Simulation summary

When Zr substituting for Nb in NbIr (P4/mmm) (1 in 16) is calculated with HSE, the substitution energy E_sub is -0.44 eV.
We ran r²SCAN on the (101) surface plane of Mn3Fe4 (I4/mmm, no. 139) (8.2 Å film) and found that its DOS near E_F (about ±0.2 eV) is 0.810 states/eV per atom and its spin polarization near E_F is -57.46 %.
When a neutral Pd-on-As antisite (4-fold site) in Sr2Pd4PAs3 (P-4m2) (40-atom cell) is calculated with r²SCAN+SOC, the DOS near E_F (about ±0.4 eV) is 0.508 states/eV per atom.
When a neutral hydrogen vacancy (VH) in LiPdH (P4/mmm, no. 123) (48-atom cell) is calculated with r²SCAN, the avg. 1NN radial relaxation around the defect (+ outward, − inward) is -0.017 Å and the maximum host-atom displacement Δr_max is 0.170 Å.
We ran GGA-PBEsol on Fe8Co (I4/mmm) and found that its softest optical mode frequency at q = 0 (negative if unstable) is 154.0 1/cm.
When neutral antisite indium on the palladium sublattice (InPd) (site 1 of 5) in WPd12In3 (P4/mmm, no. 123) (32-atom cell, from the pure elements) is calculated with PET-MAD-S 1.6 (machine-learned potential), the defect formation enthalpy ΔH_f is 0.67 eV.
When neutral antisite germanium on the nickel sublattice (GeNi) in BaNiRuGe2 (I-4m2, no. 119) (25-atom cell, from the pure elements) is calculated with r²SCAN, the defect formation enthalpy ΔH_f is 1.82 eV.
When the (110) surface plane of MoPt3Cu2 (P4/mmm, no. 123) (11.7 Å film) is calculated with r²SCAN, the ⟨d_NN⟩ is 2.622 Å, the film thickness measured between the outermost atomic centers is 9.733 Å and the minimum interatomic distance is 2.580 Å.
We ran r²SCAN on Pt5Ni4 (C2/m) and found that its atomic volume is 13.4 Å³ per atom.
When a neutral Mn interstitial in Rb2Mn3Se4 (Ibam) (36-atom cell) is calculated with HLE16 (remark: not the ground state), the net spin magnetization integrated over the cell is 63 μB and the largest local magnetic moment (spin contribution) is 4.558 μB.
We ran HSE on nickel substituting for chromium (NiCr) in CrGa2AlO6 (R3, no. 146) (1 in 4) and found that its theoretical largest E_g near the Fermi energy is 2.671 eV, its theoretical highest occupied to lowest unoccupied eigenvalue gap is 0.619 eV, its net spin magnetization integrated over the cell is 10 μB and its largest local magnetic moment (spin contribution) is 2.853 μB.
When SrLa2Cu6 (P6/mmm) is calculated with BEEF-vdW (remark: doubtful: it includes the strain energy of another functional's geometry), the E_form is -0.19 eV atom⁻¹.
We ran HSE on the (100) surface plane of Mg2Rh2Al (P4/mbm, no. 127) (12.6 Å film) (remark: doubtful: it includes the strain energy of another functional's geometry) and found that its E_surf is 1.90 J m⁻².
We ran DFT-LDA on the (100) surface plane of Mg4Sn3 (Immm, no. 71) (8.1 Å film) and found that its DOS near E_F (about ±0.2 eV) is 0.464 states/eV per atom.
When a neutral antimony vacancy (VSb) in Ti2FeCoSb2 (I-42d, no. 122) (24-atom cell) is calculated with r²SCAN (remark: doubtful), the DOS near E_F (about ±0.4 eV) is 0.297 states/eV per atom, the spin polarization near E_F is -53.26 %, the net spin magnetization integrated over the cell is 2.999 μB and the largest local magnetic moment (spin contribution) is 2.556 μB.
We ran GGA-PBEsol on a neutral zirconium vacancy (VZr) (6-fold site) in Zr10CrSb4As (C2, no. 5) (32-atom cell) (remark: doubtful: the average over energy may be far from the value at the Fermi level itself, and can even change the other way) and found that its DOS near E_F (about ±0.4 eV) is 0.828 states/eV per atom.
We ran r²SCAN+rVV10 on the (001) surface of Pb4CdS5 (I4/m) (8.8 Å film) and found that its ionization energy is 4.78 eV.
We ran HISS on I substituting for S (site 4 of 4) in BiS2 (C2/m) (1 in 24) and found that its theoretical largest E_g near the Fermi energy is 1.711 eV, its theoretical highest occupied to lowest unoccupied eigenvalue gap is 1.711 eV, its net spin magnetization integrated over the cell is 1 μB and its largest local magnetic moment (spin contribution) is 0.566 μB. Experiment gives undoped BiS2 (C2/m) an optical gap of 1.1 eV (at an unstated temperature, by UV-Vis-NIR spectroscopy).
We ran HSE on a neutral scandium vacancy (VSc) in ScHfZn2 (P4/mmm, no. 123) (32-atom cell) and found that its DOS near E_F (about ±0.4 eV) is 0.553 states/eV per atom.
When indium substituting for lead (InPb) in Hf5CuPb3 (P63/mcm, no. 193) (1 in 12) is calculated with GGA-PBEsol, the DOS near E_F (about ±0.4 eV) is 0.732 states/eV per atom.
When PbBi3Fe3TiO12 (P1, no. 1) is calculated with r²SCAN (remark: not the ground state), the largest local magnetic moment (spin contribution) is 3.855 μB.
When BaPb7Si4O16 (Pm, no. 6) is calculated with r²SCAN, the theoretical bandgap is 3.52 eV.
We ran GGA-PBEsol on iodine substituting for sulfur (IS) (next to 4 Zn) in MgZn5S3Te3 (P3m1, no. 156) (1 in 9) and found that its substitution energy E_sub is 1.30 eV.
When Al substituting for Cu in L11 PtCu (R-3m) (1 in 16) is calculated with r²SCAN, the a-axis length is 2.732 Å, the c-axis length is 12.68 Å, the average of the 12 shortest interatomic distances from the doping site is 2.698 Å and the ΔV/V (per-atom volumes) is 0.372 %.